Computed values

ordered LaCl1.5Br1.5 (space group Pm), shear strain of +5.4% between the [010] and [001] directions by PBE0 → computed E_gap 5.6 eV
NiZnSn2 (space group P-3m1), biaxial ε∥ = -3%, (0001) plane by DFT (PBE) → computed E_gap 0.0 eV
La2ScAlO6 (space group R-3), -0.5% uniaxial deformation along [1-100] by DFT (PBEsol) → computed E_gap 4.0 eV
cubic calcium stannate by GW (G0W0@PBEsol) → computed E_gap 3.0 eV; vs measured: CaSnO3 (orthorhombic perovskite, Pnma): band gap 4.4 eV
BaPbHf2O6 (space group P4/mmm) by HSE06@PBE → computed E_gap 4.7 eV
B2PN (space group P-4m2), biaxial ε∥ = -0.8%, (001) plane by hybrid DFT (HSE06) → computed E_gap 1.4 eV
Ca2YInSe5 (space group Cmc21) by DFT (PBEsol) → computed E_gap 1.3 eV
LaBiAl2O6 (space group P42/mcm) by PBEsol+D3 → computed E_gap 2.8 eV
Mg4Ta2S9 (space group P-3c1) by HSE06@PBE → computed E_gap 2.1 eV
ordered Mg0.5Zn0.5O (space group P4/mmm), biaxial ε∥ = -2.25%, (100) plane by DFT (LDA) → computed E_gap 1.9 eV; vs measured: Mg0.5Zn0.5O (alloy): band gap 4.5 eV (film)
ordered Zr0.5Ti0.5O2 (space group Cmmm), +3% uniaxial deformation along [001] by PBE0 → computed E_gap 4.5 eV; vs measured: unstrained Zr0.5Ti0.5O2 (alloy, Pbcn): band gap 3.65 eV (diffuse reflectance at room temperature)
alpha-titanium(III) oxide, biaxial ε∥ = +1%, (0001) plane by DFT (PBEsol) → computed E_gap 0.0 eV; vs measured: unstrained Ti2O3 (corundum, R-3c): band gap 0.1 eV (approximate, low-temperature insulating phase)